r²SCAN predicts that the (010) surface plane of Ni5Ge [Cmmm] (20.7 Å film) has a density of states within about 0.2 eV of the Fermi energy of 0.896 states/eV per atom, a spin polarisation of the electronic states near the Fermi level of -55.31 % and a largest on-site spin moment of 0.425 μ_B.
r2SCAN-L predicts that germanium disulfide-II has a formation energy of -0.39 eV atom⁻¹. In the lab, GeS2 (phase not stated) shows a formation enthalpy of -125.4 kJ/mol (298 K).
PBEsol gives Al2CuLiSe4 [I-42m] (remark: doubtful) a hole effective mass (harmonic mean over directions) of 0.578 m₀.
r²SCAN gives the P_{Si} defect (site 4 of 5) in Mo3Si5C8 [R3m] (20% P) a density of states within about 0.4 eV of the Fermi energy of 0.418 states/eV per atom.
rVV10 predicts that a neutral Sn vacancy (site 2 of 3) in Ti2Sn3SSe9 [P1] (30-atom cell) has a mean outward relaxation of the nearest neighbours around the defect of -0.016 Å and a largest displacement of a host atom of 0.707 Å.
r²SCAN gives MgCd4S3Se2 [Cm] a hole effective mass (harmonic mean over directions) of 0.410 m₀.
PBEsol predicts that Sn2CdZnSb4 [I-4] has a theoretical density of 5.737 g cm⁻³, a ⟨dNN⟩ of 2.703 Å, a cell parameter a of 6.388 Å, a unit cell dimension c of 12.80 Å, a mean separation ⟨d⟩ between zinc and its 4 closest neighbors of 2.636 Å and a mean separation ⟨d⟩ between cadmium and its 4 closest neighbors of 2.783 Å.
PET-MAD-S 1.6 (machine-learned potential) gives Cs2TiBr5I [I4mm] (remark: without LO-TO splitting) a top zone-centre optical mode of 244 cm^-1.
SevenNet-l3i5 (machine-learned potential) gives the S_{O} defect (2-fold site) in Ga2CaAs2O7 [R32] (1 in 21) an energy of substitution of 2.42 eV.
r²SCAN gives SnSi7 [Pmm2] a cell parameter a of 3.925 Å, a b of 12.97 Å and a unit cell dimension c of 6.819 Å.
r²SCAN predicts that the Ir_{Co} defect in Pd6CoFe [P4/mmm] (1 in 4) has a density of states within about 0.4 eV of the Fermi energy of 0.837 states/eV per atom, a spin polarisation of the electronic states near the Fermi level of -46.00 %, a M_tot per cell of 29.37 μ_B and a largest on-site spin moment of 3.535 μ_B.
rVV10 gives the Pb_{Sb} defect in tetradymite-type Sb2SeTe2 (1 in 14) an energy of substitution of -0.16 eV.
r²SCAN gives the (010) surface plane of Ga2Zn2Ag7 [Imm2] (5.9 Å film) a specific surface energy of 0.81 J m-2.
LDA gives a neutral Na-on-K antisite (site 1 of 2) in K2NaGaI4 [P2/m] (32-atom cell, from the pure elements) (remark: doubtful: it includes the strain energy of another functional's geometry) an energy of formation of 0.75 eV.
PBEsol predicts that Ni5Pd7 [C2/m] has a mean atomic volume of 13.0 Å^3/atom.
HSEsol gives a (10-10)-oriented film of LaLi3As2 (about 11 Å thick, with Na for the outermost Li) a computed direct band gap of 0.566 eV.
HSE06 predicts that the V_{Zn}× defect in GaZn2AuSr [I4mm] (25-atom cell, from the pure elements) (remark: doubtful: it includes the strain energy of another functional's geometry) has an energy of formation of 0.84 eV.
r2SCAN+rVV10 predicts that Sn2AuPtSr [P4/nmm] (remark: doubtful: it includes the strain energy of another functional's geometry) has a formation energy of -0.78 eV atom⁻¹.
PBEsol predicts that the Mg_{Bi} defect (5-fold site) in uranium dibismuthide (UBi2) [P4/nmm] (12.5% Mg) (remark: not the ground state) has a density of states within about 0.4 eV of the Fermi energy of 2.424 states/eV per atom, a spin polarisation of the electronic states near the Fermi level of 78.42 %, a M_tot per cell of 9.986 μ_B and a largest on-site spin moment of 2.335 μ_B.
HSE06 gives the (100) surface of In3Ga2Te5 [C2/m] (10.9 Å film) (remark: doubtful: it includes the strain energy of another functional's geometry) a specific surface energy of 0.23 J m-2.
HSE03 predicts that hcp lithium [P6_3/mmc] has a mean atomic volume of 20.7 Å^3/atom. In experiments on it, the volume is 21.34 Å³/atom (78 K, diffraction).
HSE06 gives a neutral C-on-Ge antisite (site 2 of 3) in Ge3Si6C [Imm2] (50-atom cell, from the pure elements) (remark: doubtful: it includes the strain energy of another functional's geometry) an energy of formation of 0.67 eV.
r²SCAN predicts that In2TlRbI2Cl2 [P2/m] has a mean atomic volume of 40.3 Å^3/atom.
r²SCAN gives the V_{S}× defect in NiPd3S4 [P4_2/m] (32-atom cell) a mean outward relaxation of the nearest neighbours around the defect of -0.054 Å and a largest displacement of a host atom of 0.120 Å.
HSE06 gives the (10-10) surface plane of Rh2V3Ta3 [R32] (6.0 Å film) a work function Φ of 4.01 eV.
r²SCAN predicts that P substituting for Se in a sheet of Hf2S3Se (1 in 6) has a computed max. energy gap near EF of 1.271 eV and a computed occupied-unoccupied gap of 0.000 eV.
HSE06 gives a (100)-oriented film of Hg5Mn2 (about 10 Å thick, with Ag for the outermost Hg) a total magnetic moment per atom of 1.29 Bohr magnetons per atom.
SOGGA predicts that the Ni_{Au}× defect in Au4NiMg2 [I4/mmm] (28-atom cell) has a density of states within about 0.4 eV of the Fermi energy of 0.332 states/eV per atom.
r²SCAN predicts that Pt3Pd3Ge8 [P2/m] (remark: doubtful: it includes the strain energy of another functional's geometry) has an enthalpy of mixing ΔH_mix from the R-3m end members Pt3Ge4 and Pd3Ge4 of -3.004 meV/atom.
r²SCAN gives the Pb_{Nb} defect in barium metaniobate (BaNb2O6) [Pbam] (1 in 8) a cell parameter a of 6.155 Å, a b of 10.53 Å, a unit cell dimension c of 3.935 Å, a ⟨d⟩ from the doped site to its 6 NNs of 2.153 Å and a lattice volume change on a per-atom basis of 1.966 %.
LDA gives Cu3Sc3Se4S2 [Cm] a computed E_gap of 0.67 eV.
rVV10 gives the Sc_{Hf} defect (next to 2 S, 1 Se and 3 Te) in Hf3S2SeTe3 [Cm] (1 in 9) an energy of substitution of -0.61 eV.